Simulation summary

formula & symmetry & case & method & remark & V/N [Å³ per atom] & lab value \\
\hline
RbLiSnCl$_6$ & #149 & -1.6% biaxial strain in the (0001) plane & HSE06 hybrid DFT & - & 30.2 & - \\
In$_5$Sb$_3$Te$_3$ & #25 & - & HSE06 hybrid DFT & - & 36.7 & - \\
Ni2PdSe4 & Cmmm & - & HISS & - & 17.7 & - \\
shirokshinite (KNaMg$_2$Si$_4$O$_{10}$F$_2$) & - & - & HSE06 hybrid DFT & - & 12.3 & volume 12.02 Å³/atom (diffraction) \\
Sr3PtO4 & I4/mmm & - & SOGGA11 & - & 16.6 & - \\
Zr$_4$PtCu & #97 & - & EAM (force field) & - & 19.6 & - \\
BaSrSnGe & Amm2 & - & HSE06 hybrid DFT & - & 34.3 & - \\
AlB$_2$N$_3$ & #156 & at 1.5 GPa & r2SCAN0 & - & 7.2 & - \\
MgNbCu4 & F-43m & - & SevenNet-l3i5 (machine-learned potential) & - & 13.9 & - \\
MnRuPdAl & #216 & - & mBEEF & not the ground state & 13.6 & - \\
L12 NbIr$_3$ & - & +1% uniaxial strain along [110] & PET-MAD-S 1.6 (machine-learned potential) & - & 14.9 & unstrained NbIr3 (Pm-3m): volume 14.75 Å³/atom (diffraction) \\
ordered Mg$_{0.4}$Cd$_{0.6}$Se & #119 & +0.5% biaxial strain in the (001) plane & GGA-PBEsol & - & 27.4 & - \\